Calculated properties

1. Hf5BN4 (I4/m): the RPA on the volume (on r2SCAN's orbitals) volume in the random-phase approximation 11.90 Å³/atom
2. Br3 Ca1 Li1 (No. 11): the RPA on the volume (on r2SCAN's orbitals) volume in the random-phase approximation 29.02 Å³/atom
3. AgMg2GaSe4 (I-42m): the RPA on the volume (on r2SCAN's orbitals) volume in the random-phase approximation 25.36 Å³/atom
4. Cr1 N4 Zn3 (No. 31): the RPA on the volume (on r2SCAN's orbitals) volume in the random-phase approximation 11.57 Å³/atom
5. MgAl2S4 (R-3m): the RPA on the volume (on r2SCAN's orbitals) volume in the random-phase approximation 20.74 Å³/atom [expt.: MgAl2S4 (Pnma): volume 19.10 Å³/atom (diffraction)]
6. lithium niobite (LiNbO2): the RPA on the volume (on r2SCAN's orbitals) volume in the random-phase approximation 9.50 Å³/atom [expt.: volume 9.66 Å³/atom (diffraction)]
7. wülfingite (Zn(OH)2): the RPA on the volume (on r2SCAN's orbitals) volume in the random-phase approximation 10.87 Å³/atom [expt.: volume 10.65 Å³/atom (5 K, diffraction)]
8. Cl8 Li2 Mg3 (No. 166): the RPA on the volume (on r2SCAN's orbitals) volume in the random-phase approximation 21.15 Å³/atom
9. Li1 Mo1 O6 V1 (No. 8): the RPA on the volume (on r2SCAN's orbitals) volume in the random-phase approximation 11.58 Å³/atom
10. Fe4AlGe (P3m1): the RPA on the volume (on r2SCAN's orbitals) volume in the random-phase approximation 12.44 Å³/atom
11. Cs2Li2GeO4 (P-1): the RPA on the volume (on r2SCAN's orbitals) volume in the random-phase approximation 16.51 Å³/atom [expt.: volume 16.72 Å³/atom (diffraction)]
12. Li2 Mg1 N2 Zn1 (No. 122): the RPA on the volume (on r2SCAN's orbitals) volume in the random-phase approximation 9.95 Å³/atom
13. CrB-type ScSi: the RPA on the volume (on r2SCAN's orbitals) volume in the random-phase approximation 17.98 Å³/atom
14. P2-NaCoO2 (No. 194): the RPA on the volume (on PBEsol's orbitals) volume in the random-phase approximation 9.62 Å³/atom
15. Ge3 N2 Th4 (No. 12): the RPA on the volume (on r2SCAN's orbitals) volume in the random-phase approximation 23.63 Å³/atom
16. half-Heusler LaPdBi: the RPA on the volume (on r2SCAN's orbitals) volume in the random-phase approximation 26.96 Å³/atom